α′-Ga$_2$S$_3$ [Cc, No. 9] was studied in hybrid DFT (HSE06), where its calculated direct gap E$_g$^dir equals 2.96 eV and its calculated fundamental gap including spin–orbit effects equals 2.95 eV. Measurements on it find a band gap of 3.05 eV (monoclinic, single crystal, 300 K, thermoreflectance) and a band gap of 3.2 eV. Within HSEsol, triclinic Mg$_8$InTe$_6$Se$_3$ [P1, No. 1] is found to have a calculated direct gap E$_g$^dir of 1.66 eV, a calculated fundamental gap including spin–orbit effects of 1.39 eV and a decomposition energy (negative if stable) of 63 meV per atom. Within hybrid DFT (HSE06), RaNiC2 [P4/nmm] is found to have a calculated direct gap E$_g$^dir of 0.95 eV. Within hybrid DFT (HSE06), orthorhombic Tl$_2$WO$_4$ [C222$_1$, No. 20] is found to have a calculated direct gap E$_g$^dir of 4.09 eV. orthorhombic Cs$_2$NaGdH$_4$F$_2$ [Imm2, No. 44] was studied in hybrid DFT (HSE06), where its calculated direct gap E$_g$^dir equals 4.18 eV. Within r2SCAN+D4, orthorhombic V$_2$W$_3$O$_{14}$ [Pmmn, No. 59] is found to have a calculated direct gap E$_g$^dir of 1.53 eV. monoclinic MgZn$_2$Be$_3$S$_6$ [Pc, No. 7] was studied in hybrid DFT (HSE06), where its calculated direct gap E$_g$^dir equals 4.74 eV. Within hybrid DFT (HSE06), tetragonal Ba$_2$CuTa$_3$O$_{10}$ [P4/mmm, No. 123] is found to have a calculated direct gap E$_g$^dir of 2.33 eV. Within hybrid DFT (HSE06), trigonal ZrSn$_2$O$_6$ [P$\bar{3}$1m, No. 162] is found to have a calculated direct gap E$_g$^dir of 5.02 eV and a calculated fundamental gap including spin–orbit effects of 5.02 eV. Within DFT (r2SCAN), orthorhombic Na$_2$BaCu$_4$O$_8$ [Immm, No. 71] is found to have a calculated direct gap E$_g$^dir of 1.37 eV. cubic Zn$_4$Te$_3$Se [P$\bar{4}$3m, No. 215] was studied in r2SCAN+rVV10, where its calculated direct gap E$_g$^dir equals 1.58 eV. Within HSE06+D3, CsYZnTe3 [Cmcm] is found to have a calculated direct gap E$_g$^dir of 2.06 eV, a calculated fundamental gap including spin–orbit effects of 1.73 eV, a mass per unit volume of 5.51 g/cc and a decomposition energy (negative if stable) of -17 meV per atom. As measured, it has a density of 5.229 g/cm³ (orthorhombic, 153 K, calculated from X-ray cell). Within r2SCAN+rVV10, α-Mg$_2$GeO$_4$ is found to have a calculated direct gap E$_g$^dir of 4.33 eV. In experiments on Mg2GeO4 (spinel, Fd-3m), the optical gap is 5.1 eV (film, spectroscopic ellipsometry). Li2HgSiO4 [Pc] was studied in hybrid DFT (HSE06), where its calculated direct gap E$_g$^dir equals 3.24 eV. Within r2SCANh, LiAlGeO4 [P4122] is found to have a calculated direct gap E$_g$^dir of 6.30 eV, a calculated fundamental gap including spin–orbit effects of 6.20 eV, a mass per unit volume of 4.39 g/cc and a decomposition energy (negative if stable) of 8 meV per atom. triclinic Zn$_5$OS$_4$ [P1, No. 1] was studied in hybrid DFT (HSE06), where its calculated direct gap E$_g$^dir equals 2.76 eV. monoclinic CuNbO$_3$ [C2/m, No. 12] was studied in hybrid DFT (HSE06), where its calculated direct gap E$_g$^dir equals 2.28 eV. As measured, it has a smallest direct gap of 2.09 eV (powder, diffuse reflectance). CrTi2O5 [Cmcm] was studied in hybrid DFT (HSE06), where its calculated direct gap E$_g$^dir equals 1.22 eV. Within hybrid DFT (HSE06), triclinic HfGe$_2$MoTe$_3$O$_2$F$_{16}$ [P1, No. 1] is found to have a calculated direct gap E$_g$^dir of 2.85 eV. Within hybrid DFT (HSE06), orthorhombic Ag$_2$SiSe$_3$ [Cmc2$_1$, No. 36] is found to have a calculated direct gap E$_g$^dir of 1.80 eV and a calculated fundamental gap including spin–orbit effects of 1.47 eV. Within hybrid DFT (HSE06), orthorhombic Bi$_4$Cu$_4$S$_9$ [Pnma, No. 62] is found to have a calculated direct gap E$_g$^dir of 1.55 eV and a calculated fundamental gap including spin–orbit effects of 0.98 eV. tetragonal Al$_2$Te$_3$ [I$\bar{4}$2d, No. 122] was studied in hybrid DFT (HSE06), where its calculated direct gap E$_g$^dir equals 3.12 eV and its calculated fundamental gap including spin–orbit effects equals 3.03 eV. Experimentally, Al2Te3 (phase not stated) has a band gap of 2.5 eV. Experimentally, Al2Te3 (wurtzite, P63mc) has an optical gap of 2.2 eV (300 K). rhombohedral SmNiO$_3$ [R$\bar{3}$, No. 148] was studied in hybrid DFT (HSE06) (remark: 4f levels left out), where its calculated direct gap E$_g$^dir equals 1.92 eV. Zn5TeS6 [P42/mmc] was studied in hybrid DFT (HSE06), where its calculated direct gap E$_g$^dir equals 0.48 eV. rhombohedral K$_{12}$Hg$_2$AsTe$_5$ [R$\bar{3}$m, No. 166] was studied in hybrid DFT (HSE06), where its calculated direct gap E$_g$^dir equals 1.83 eV. Within hybrid DFT (HSE06), triclinic Rb$_5$Ba$_3$WSb$_3$O$_{16}$ [P1, No. 1] is found to have a calculated direct gap E$_g$^dir of 4.71 eV and a calculated fundamental gap including spin–orbit effects of 4.72 eV. triclinic Al$_4$Nb$_3$O$_{14}$ [P$\bar{1}$, No. 2] was studied in hybrid DFT (HSE06), where its calculated direct gap E$_g$^dir equals 1.92 eV. LSO (Lu$_2$SiO$_5$) was studied in hybrid DFT (HSE06), where its calculated direct gap E$_g$^dir equals 6.25 eV. In the lab, Lu2SiO5 (C2/c) shows an optical gap of 6.6 eV (8 K). orthorhombic Ba$_2$Ga$_2$Se$_5$ [Pbca, No. 61] was studied in hybrid DFT (HSE06), where its calculated direct gap E$_g$^dir equals 2.71 eV and its calculated fundamental gap including spin–orbit effects equals 2.64 eV. orthorhombic Tl$_2$TiO$_5$ [Pnma, No. 62] was studied in hybrid DFT (HSE06), where its calculated direct gap E$_g$^dir equals 1.83 eV. rhombohedral As$_2$Te$_3$ was studied in hybrid DFT (HSE06), where its calculated direct gap E$_g$^dir equals 0.41 eV. As measured, As2Te3 (monoclinic, C2/m) has a band gap of 1.0 eV (0 K). Within hybrid DFT (HSE06), HfSiO4 [I41/amd] is found to have a calculated direct gap E$_g$^dir of 7.63 eV.